First-principles data

Task: estimate the r2SCAN result for Pd9MnV2 in P4/mmm.
Answer: speed of sound (shear waves, polycrystal) 2.648 km/s and Debye temperature from elastic constants 360.6 K

Q: What does optPBE-vdW give for BiSnSe3 in R-3?
A: The mean atomic volume is 31.1 A^3/atom.

Task: estimate the r2SCAN result for B4AlP3As2 in Imm2.
Answer: effective mass of electrons 0.46 m_0

Task: estimate the r2SCAN+rVV10 result for YClAt2 in R3m.
Answer: enthalpy of formation -1.82 eV/atom

Q: What does DD-r2SCANH give for CSe2 in Pa-3?
A: The computed band-gap energy is 4.87 eV.

Q: What does PBEsol give for NbTaAsP in Cm ([100]–[010] shear strain: +4.5%)?
A: The E_strained − E_unstrained is 11.10 meV atom⁻¹ and the τ_shear is 5.052 GPa.

Q: What does LDA give for PdCo2 in P-3m1 (remark: doubtful: it includes the strain energy of another functional's geometry)?
A: The enthalpy of formation is 0.10 eV/atom.

Q: What does PBEsol give for RhCo2Fe in Pmm2 (remark: not the ground state)?
A: The density is 9.987 g/cm³, the mean NN distance is 2.451 Å, the a-axis lattice constant is 2.571 Å, the b lattice parameter is 3.485 Å, the c-axis length is 5.134 Å and the shortest Rh–X distance (X any atom) is 2.531 Å.

Q: What does QSGW give for α-GeSe in Pnma?
A: The computed band-gap energy is 1.45 eV.
In experiments on it, the band gap is 1.0 eV (single crystal, optical absorption).

Task: estimate the SevenNet-0 (machine-learned potential) result for Ag3TeF8 in C222 (remark: without LO-TO splitting).
Answer: highest phonon wavenumber at q = 0 (without LO–TO splitting) 399 cm^-1

Q: What does HSE06 give for Fe6In2N in Fm-3m?
A: The computed band-gap energy is 0.00 eV.

Q: What does PET-MAD-S 1.6+D3(BJ) (machine-learned potential) give for Pd2NaCs3H4 in Amm2 (remark: without LO-TO splitting)?
A: The highest phonon wavenumber at q = 0 (without LO–TO splitting) is 1681 cm^-1.